DFT results

r2SCAN+rVV10 predicts that orthorhombic SrPrCuSe₃ (Pnma) has a bulk modulus of 51 GPa. r2SCAN+D4 predicts that monoclinic Li₂HgCdBi₂ (P2₁/m) has a bulk modulus of 29 GPa. r2SCAN+U gives monoclinic BaZnFeF₇ (P2₁/c) a bulk modulus of 65 GPa. DFT-r2SCAN gives BN (F-43m) a bulk modulus of 392 GPa. In the lab, it shows a bulk modulus of 395 GPa (zinc blende, single crystal, 295 K, x-ray diffraction in diamond anvil cell). DFT-r2SCAN gives hexagonal CoRu (P6₃/mmc) a bulk modulus of 250 GPa. DFT-r2SCAN predicts that MnTaN (P4/nmm) has a bulk modulus of 207 GPa. r2SCAN+U gives monoclinic MgMn₆O₁₂ (Cc) a bulk modulus of 127 GPa. r2SCAN+U gives orthorhombic molybdenum(V) oxide (Mo₂O₅) (Cccm) a bulk modulus of 39 GPa. DFT-r2SCAN gives MnIrB (P-62m) a bulk modulus of 235 GPa. DFT-r2SCAN gives FeInO3 (Pnma) a bulk modulus of 194 GPa. r2SCAN+rVV10 predicts that rhombohedral SiB₂O₅ (R32) has a bulk modulus of 22 GPa. r2SCAN+rVV10 predicts that tetragonal ZrOSe (P4/nmm) has a bulk modulus of 65 GPa. DFT-r2SCAN predicts that monoclinic Sc₃S₄ (C2/m) has a bulk modulus of 77 GPa. r2SCAN+U+rVV10 predicts that orthorhombic MnFeGeO₄ (Pnma) has a bulk modulus of 130 GPa. DFT-r2SCAN gives tetragonal Rh₂FeAl (P4/mmm) a bulk modulus of 215 GPa. DFT-r2SCAN gives cubic V₃O₄ (I4₁32) a bulk modulus of 162 GPa.